Calculated properties

[r2SCAN meta-GGA] yttrium sulfide fluoride (space group Pnma, no. 62), -1% biaxial strain in the (001) plane: static dielectric constant κ = 11
[r2SCAN meta-GGA] SrIn2O4 (space group Pnma), +0.8% biaxial strain in the (001) plane: static dielectric constant κ = 14; vs measured: unstrained SrIn2O4 (Pnma): static permittivity 12.3 (polycrystal, 96.5% dense, microwave dielectric measurement)